Computed values

r2SCAN gives Au6 Cd1 Pd1 in I4/mmm (remark: without LO-TO splitting) a highest Γ-point phonon frequency of 155 cm⁻¹.

PET-MAD-S 1.6+D3(BJ) (machine-learned potential) predicts that Ag1 Cu1 Ga2 S1 Te3 in Cm (remark: without LO-TO splitting) has a highest Γ-point phonon frequency of 308 cm⁻¹.

r2SCAN predicts that Ga1 Re5 in Cmmm ((100)-plane biaxial strain: +3%, cell clamped out of plane) (remark: without LO-TO splitting) has a highest Γ-point phonon frequency of 186 cm⁻¹.

HSE06 gives Ta3 V1 W2 in P4/mmm (remark: without LO-TO splitting) a highest Γ-point phonon frequency of 229 cm⁻¹.

SOGGA gives Ga3 In1 P2 Sb2 in R3m (sheared by +3% between the [11-20] and [1-100] axes) (remark: without LO-TO splitting) a highest Γ-point phonon frequency of 353 cm⁻¹.

r2SCAN gives Al1 B1 N2 in P-4m2 (+1.5% isotropic strain within the (110) plane) (remark: without LO-TO splitting) a highest Γ-point phonon frequency of 939 cm⁻¹.

HSE06 predicts that omega-phase Nb (remark: without LO-TO splitting) has a highest Γ-point phonon frequency of 203 cm⁻¹.

HSE06 predicts that Ti2Sn in P63/mmc (at 4 GPa) (remark: without LO-TO splitting) has a highest Γ-point phonon frequency of 309 cm⁻¹.

PBEsol predicts that Cs2AuAs in Cmcm (-0.75% biaxial strain in the (001) plane) (remark: without LO-TO splitting) has a highest Γ-point phonon frequency of 206 cm⁻¹.

PBEsol predicts that Ag1 Cd1 Cu1 Ge1 S4 in I-4 (remark: without LO-TO splitting) has a highest Γ-point phonon frequency of 362 cm⁻¹.

HSE06 predicts that MgCd5S4Te2 in P1 (remark: without LO-TO splitting) has a highest Γ-point phonon frequency of 327 cm⁻¹.

HSE06 gives ZnTeO4 in P2/c (+1.2% biaxial strain in the (010) plane) (remark: without LO-TO splitting) a highest Γ-point phonon frequency of 799 cm⁻¹.

r2SCAN predicts that Ba2 Pd1 Sr3 in Immm (-2.4% isotropic strain within the (001) plane) (remark: without LO-TO splitting) has a highest Γ-point phonon frequency of 152 cm⁻¹.

PET-MAD-S 1.6 (machine-learned potential) gives Ag3 Zr2 in P4/nmm (+1% isotropic strain within the (100) plane) (remark: without LO-TO splitting) a highest Γ-point phonon frequency of 200 cm⁻¹.

PBEsol predicts that Cu4 Ga2 Ti3 in P-62m (remark: without LO-TO splitting) has a highest Γ-point phonon frequency of 285 cm⁻¹.

PBEsol gives As1 Mg2 P3 Sn2 in C2 (+2.25% isotropic strain within the (001) plane) (remark: without LO-TO splitting) a highest Γ-point phonon frequency of 342 cm⁻¹.

PET-OMat-S (machine-learned potential) predicts that Ga2 In3 P7 Tl2 in R3m (remark: without LO-TO splitting) has a highest Γ-point phonon frequency of 343 cm⁻¹.

r2SCAN gives Ag1 Ga1 Se1 Te1 in I212121 (remark: without LO-TO splitting) a highest Γ-point phonon frequency of 225 cm⁻¹.

HSE06 predicts that W2GeSi3 in P4mm (remark: without LO-TO splitting) has a highest Γ-point phonon frequency of 453 cm⁻¹.

PBEsol gives Ag1 Cu3 Rh2 in P4/mmm (remark: without LO-TO splitting) a highest Γ-point phonon frequency of 257 cm⁻¹.

HSE06 gives LuAl2N3 in Imm2 (remark: without LO-TO splitting) a highest Γ-point phonon frequency of 709 cm⁻¹.

PBEsol gives B-Ta2O5 in C2/c (at 6 GPa) (remark: without LO-TO splitting) a highest Γ-point phonon frequency of 957 cm⁻¹.

r2SCAN gives ordered PtSi0.25Ge0.75 in R3m (same cell size and shape as Sn4SiGe3) (remark: doubtful: a control may not isolate what it is meant to, or may not be quite as described; without LO-TO splitting) a highest Γ-point phonon frequency of 288 cm⁻¹.

r2SCAN predicts that CaTlO6I in P312 (on the lattice of BaTlO6I) (remark: without LO-TO splitting) has a highest Γ-point phonon frequency of 633 cm⁻¹.

N12 predicts that Ag2 Ba1 P2 Sr1 in P-3m1 (remark: without LO-TO splitting) has a highest Γ-point phonon frequency of 243 cm⁻¹.

PET-OMAD-S (machine-learned potential) gives Mo2 Pt1 Rh1 in Pmmm (remark: without LO-TO splitting) a highest Γ-point phonon frequency of 219 cm⁻¹.

HISS gives Co1 N1 in F-43m (at 3 GPa) (remark: without LO-TO splitting) a highest Γ-point phonon frequency of 704 cm⁻¹.

r2SCAN+D3(BJ) gives Cs2 O3 Te1 in P321 (remark: without LO-TO splitting) a highest Γ-point phonon frequency of 767 cm⁻¹.

PBEsol predicts that O2 Si1 in P21 (remark: without LO-TO splitting) has a highest Γ-point phonon frequency of 1234 cm⁻¹. In experiments on O2 Si1 (P42/mnm), the highest zone-centre phonon is 966.2 cm⁻¹ (Raman).

PBEsol gives Al1 Mo1 N2 Ti2 in Imm2 (remark: without LO-TO splitting) a highest Γ-point phonon frequency of 675 cm⁻¹.

LDA predicts that CrF6 in R-3 (remark: without LO-TO splitting) has a highest Γ-point phonon frequency of 713 cm⁻¹.

SevenNet-0 (machine-learned potential) predicts that Br1 Cl3 K1 Na2 Tl1 in Pm ((001)-plane biaxial strain: +3%, cell clamped out of plane) (remark: without LO-TO splitting) has a highest Γ-point phonon frequency of 142 cm⁻¹.